First-principles data

r²SCAN+D4 gives orthorhombic TaNbS₄ (#59) a largest local moment of 0.47 μB, a μ_0M_s of 0.00 T and a magnetic energy difference ΔE = E_other − E_FM (lowest-energy other order) of -29 meV per magnetic atom.

the study of a defect (r²SCAN, against HSE06's band edges) predicts that interstitial fluorine (Fᵢ) in monoclinic Hg₂Ge₂AsP₃ (#5) has a formation energy of the defect with the Fermi level at mid-gap, under growth conditions that favour it of 1.40 eV and an interstitial formation energy at mid-gap (elemental reference) of -1.95 eV.

r²SCAN gives a neutral vacancy on the zinc sublattice (V_Zn) in monoclinic MgZn₂Te₃ (#9) a net moment change per monovacancy (ΔM_vac) of 0.00 μB.

HSE06 gives LaNb3O9 (P21/m) a magnetization M of 0.00 Bohr magnetons per atom.

the study of a defect (r²SCAN, against HSE06's band edges) predicts that interstitial hydrogen (Hᵢ) in double perovskite barium indium niobate has a formation energy of the defect with the Fermi level at mid-gap, under growth conditions that favour it of 1.03 eV.

r²SCANh predicts that Ag8Zn15Ga8SnS32 (I-4) has a theoretical bandgap energy of 1.77 eV.

r²SCAN gives the (11-2) surface of Cu7Ge3 (C2/m) a r²SCAN adsorption energy of F of -0.318 eV.

r²SCAN gives MAX-phase Zr₂GaC (anion: C) a ΔE_hydrolysis (to CH₄) of -2.73 eV per H₂O.

r²SCAN predicts that scheelite lutetium orthovanadate has a formation energy from the elements of -3.23 eV per atom.

r²SCAN predicts that Sr3Ga3Ge2NbO14 (P321) has an ε_elec from r2SCAN of 3.45.

r²SCAN predicts that interstitial scandium (Scᵢ) in tetragonal SrNb₄O₆ (#123) (remark: with one Nb atom pushed out of its site) has a partial atomic volume of a single added Sc atom of 9.3 Å3.

r²SCAN predicts that Hf2Ni3Si (P63/mmc) has a shear modulus of 100 GPa and a Young's modulus of 255 GPa.

r²SCAN predicts that tetragonal TiNbC₂ (#123) has a ρ of 6.37 g/cm³, an atomisation energy per atom of 7.41 eV per atom and a density of states at the Fermi level of 0.306 per eV per atom.

HSE06 with spin-orbit coupling where it matters, over all directions gives tetragonal Zn₂GaAsN₄ (#82) an effective mass of electrons of 0.22 m₀.

r²SCAN+rVV10 predicts that Sr2MnAs2 (Cmc21) has a magnetization M of 0.00 Bohr magnetons per atom.

r²SCAN predicts that 2H-silver aluminum oxide has a magnetization M of 0.00 Bohr magnetons per atom.

r²SCAN predicts that tetragonal ZnAl₂GeN₄ (#121) has an ε_elec from r2SCAN of 4.84.

r²SCAN predicts that Nb3C (Pmmn) has a formation energy from the elements of -0.36 eV per atom.

r²SCAN predicts that Sr6CaHf(BO3)6 (R-3) has a shear modulus of 43 GPa and a Young's modulus of 107 GPa.

PBEsol predicts that monoclinic Sc₅TaN₆ (#12) has a formation energy from the elements of -2.01 eV per atom.

HSEsol predicts that monoclinic BiIn₈Ga₁₆Al₇O₄₈ (#5) has a magnetization M of 0.00 Bohr magnetons per atom.

r²SCAN+U gives Cr2Te4O11 (P21/c) a cell volume per atom of 15.1 Å³ per atom. As measured, Cr2Te4O11 (P21/c) has a volume of 14.93 Å³/atom (diffraction).

r²SCAN predicts that monoclinic CsBiO₂ (#15) has a B_0 of 23 GPa.

r²SCAN gives infinite-layer SrCuO₂ (#123) a cell volume per atom of 13.2 Å³ per atom.

r²SCAN predicts that orthorhombic YCu₅Sn (#62) has a B_0 of 119 GPa.

r²SCAN gives the rhombohedral calcium zirconium oxide(112̄0) surface (#161) a surface energy per unit area of 1.37 J/m^2.

r²SCAN predicts that tetragonal ZrTi₂Ge (#82) has a cell volume per atom of 18.4 Å³ per atom.

r²SCAN+rVV10 gives a neutral S vacancy in Zn2TeS (Cm) a net moment change per monovacancy (ΔM_vac) of 0.00 μB.

r²SCAN+rVV10 predicts that wurtzite cadmium telluride has a ρ of 5.75 g/cm³, an energy above the lowest-energy combination of other phases of -285 meV/atom and an atomisation energy per atom of 2.43 eV per atom. Experimentally, it has a density of 5.9 g/cm³ (wurtzite, 300 K). Experimentally, CdTe (F-43m) has a cohesive energy of 2.2 eV per atom.

r²SCAN predicts that cubic Sc₆Os₇Al₁₆ (#225) has a cell volume per atom of 16.2 Å³ per atom.

r²SCAN+rVV10 predicts that rhombohedral neodymium(III) formate (#160) has a B_0 of 88 GPa.

r²SCAN gives the tetragonal Ta₂Pd₉Ag(113) surface (#123) a work function Φ of 4.91 eV.